{"formula": "CaWO4", "sg": "P2/c, #13", "case": "+0.8% biaxial strain in the (100) plane", "xc": "PBEsol", "volume per atom [Å³/atom]": 13, "expt.": "unstrained CaWO4 (I41/a): volume = 13.04 Å³/atom (298 K, diffraction)"}
{"formula": "ZrAu2Al", "sg": "P63/mmc, #194", "xc": "r2SCAN+SOC", "volume per atom [Å³/atom]": 18}
{"formula": "CuAu2Zn", "sg": "P4/mmm", "xc": "MACE-MPA-0 (machine-learned potential)", "volume per atom [Å³/atom]": 16}
{"formula": "Cd3Hg3S2Se4", "sg": "P1", "xc": "MACE-MPA-0 (machine-learned potential)", "volume per atom [Å³/atom]": 29}
{"formula": "LaSCl", "sg": "Pnma, #62", "xc": "PBEsol", "volume per atom [Å³/atom]": 23, "expt.": "LaSCl (Pbcm): volume = 28.01 Å³/atom (diffraction)"}
{"formula": "Cs2CoS2F", "sg": "P-3m1, #164", "case": "+2.25% uniaxial strain along [0001]", "xc": "r²SCAN", "volume per atom [Å³/atom]": 22}
{"formula": "Sn4Se3S", "sg": "Cm, #8", "xc": "PBEsol", "volume per atom [Å³/atom]": 31}
{"formula": "Zr3HfCu2", "sg": "P4/mmm, #123", "xc": "optB88-vdW", "volume per atom [Å³/atom]": 19}
{"formula": "ScAsS", "sg": "P4/nmm, #129", "xc": "r²SCAN", "volume per atom [Å³/atom]": 18}
{"formula": "β-SrCN2", "sg": "R-3m", "xc": "LDA", "volume per atom [Å³/atom]": 16, "expt.": "volume = 17.12 Å³/atom (293 K, diffraction)"}
{"formula": "hexagonal Pd2Ge", "sg": "P-62m", "xc": "r²SCAN", "volume per atom [Å³/atom]": 15}
{"formula": "In4B3Sb3As4", "sg": "R3m, #160", "xc": "PBEsol", "volume per atom [Å³/atom]": 23}